Simulation summary

NaSbSeTe, atomically thin sheet
functional: PBEsol
IP: 4.8 eV

Ge2ZrTiO6 (space group I4mm)
functional: MACE-MPA-0 (machine-learned potential)
formation energy from the elements: -2.3 eV per atom

Hg₅Se₂Te₃ (space group C2, No. 5), +3% isotropic strain within the (001) plane
functional: PBE
lattice parameter a: 14.96 angstrom
lattice constant b: 6.708 angstrom
c-axis lattice parameter: 10.44 angstrom
D_calc: 7.283 g/cm3
average nearest-neighbour interatomic distance: 2.789 angstrom
shortest Hg–X distance (X in the first shell): 2.739 angstrom

Si3GeO8 (space group C2)
functional: optB88-vdW
electron effective mass m*: 0.67 mₑ

InGa2AlO6 (space group R3), -3% biaxial strain in the (0001) plane
functional: PBEsol
cell volume per atom: 10 Å3/atom

NbCoAl2 (space group I-4m2)
functional: MACE-MPA-0 (machine-learned potential)
GH: 30.71 GPa
VRH Young's modulus: 86.05 GPa
stiffness matrix element C11: 182.7 GPa
stiffness matrix element C12: 179.3 GPa
stiffness matrix element C13: 113.7 GPa
stiffness matrix element C33: 159.0 GPa

tiemannite (mercury selenide)
functional: MACE-MPA-0+D3(BJ) (machine-learned potential)
remark: without LO-TO splitting
maximum zone-center phonon frequency (no LO-TO splitting): 116 cm-1
measured: highest zone-centre phonon 133 cm⁻¹ (90 K, Raman scattering)

MgOsO₃ (space group R-3, No. 148)
functional: HSE06
theoretical Eg: 0.0 eV

NaKGeF₆ (space group F-43m, No. 216)
functional: PET-MAD-S 1.6 (machine-learned potential)
cell volume per atom: 15 Å3/atom

Mn₂NiGaAl₄ (space group Pmmm, No. 47)
functional: PET-OMat-S (machine-learned potential)
remark: without LO-TO splitting
maximum zone-center phonon frequency (no LO-TO splitting): 384 cm-1

ScBa₂BiO₆ (space group P4/mmm, No. 123)
functional: PBEsol
cell volume per atom: 15 Å3/atom

In₃GaSe₄, atomically thin sheet, uniaxial ΔL/L0 = +2.4% along the in-plane direction orthogonal to a shortest lattice vector
functional: HSE06@PBE
theoretical Eg: 1.9 eV

Cs₄RhPtF₁₂ (space group P-3m1, No. 164)
functional: PW91
remark: doubtful: it includes the strain energy of another functional's geometry
formation energy from the elements: -2.4 eV per atom

InBP₂ (space group R3m, No. 160), +2% isotropic strain within the (0001) plane
functional: PBE+D3
energy difference ΔE with respect to the unstrained lattice: 6.139 meV atom⁻¹
direction-averaged in-plane stress σip (positive for tension): 2.775 GPa

YAlGa2N4 (space group I-4), +0.8% uniaxial strain along [001]
functional: mBJ
theoretical lowest direct band-gap energy E_dir: 3.726 eV

Lu2GaInO6 (space group P-6m2)
functional: MACE-MPA-0+D3(BJ) (machine-learned potential)
formation energy from the elements: -2.9 eV per atom

CaH2 (space group Fm-3m)
functional: PBE
theoretical Eg: 0.2 eV

diamond cubic Si (space group Fd-3m)
functional: PBE
K0: 89 GPa
measured: bulk modulus 97.9 GPa (diamond, isothermal)

La2YLuO6 (space group P3m1), -0.5% uniaxial strain along [0001]
functional: PBE
cell volume per atom: 15 Å3/atom

La2YAlO6 (space group Pm)
functional: SevenNet-l3i5 (machine-learned potential)
GH: 27.46 GPa
VRH Young's modulus: 73.69 GPa

Ta3Mo3C2N (space group P3)
functional: LDA
density of electronic states g(E) within roughly 0.2 eV on either side of the Fermi level: 0.440 states/eV per atom

WMoGeSi₃ (space group Cm, No. 8), +4.5% uniaxial strain parallel to [100]
functional: MS2
density of electronic states g(E) within roughly 0.2 eV on either side of the Fermi level: 0.164 states/eV per atom

Zr₂TiGeO₈ (space group Cm, No. 8)
functional: rigid-ion Morse (force field)
cell volume per atom: 13 Å3/atom

CsCl-type IrGa (space group Pm-3m), on the lattice of IrAl
functional: HSE06
theoretical Eg: 0.0 eV

CdHgSSe (space group R3m), -2% biaxial strain in the (0001) plane
functional: SCAN
cell volume per atom: 27 Å3/atom

TaNbO₅ (space group P2/m, No. 10), +0.75% isotropic strain within the (001) plane
functional: PBE
electron effective mass m*: 1.37 mₑ

Zn₂SSe (space group P-4m2, No. 115), +1.2% uniaxial strain parallel to [001]
functional: PBE
strain averaged over the two transverse directions: -0.407 %

monoclinic sodium hydroxide, -3% uniaxial deformation along [100], cell otherwise fixed
functional: PBE+D3(BJ)
one-third of the trace of the high-frequency dielectric tensor: 2.348
zero-frequency electronic refractive index (directional average): 1.532
measured: unstrained NaOH (orthorhombic, Cmcm): refractive index 1.457 (at 589 nm, least principal value)

Ge₅S₂Se₂Te (space group R-3m, No. 166)
functional: PET-OMat-S (machine-learned potential)
formation energy from the elements: -0.2 eV per atom

InS, sheet, +2.4% uniaxial strain along a shortest lattice vector
functional: PBE+D3(BJ)+SOC
remark: doubtful
directional harmonic mean hole mass ⟨1/mh*⟩⁻¹: 4.059 mₑ

WSiC2 (space group P3m1), P3m1 order with 38% unlike pairs
functional: PBEsol
density of electronic states g(E) within roughly 0.4 eV on either side of the Fermi level: 0.361 states/eV per atom
energy relative to the ordered P63mc structure: -37.47 meV atom⁻¹

HfZr₂N₃ (space group P-3m1, No. 164), +1.2% uniaxial strain parallel to [11-20]
functional: r2SCAN
strain averaged over the two transverse directions: -0.331 %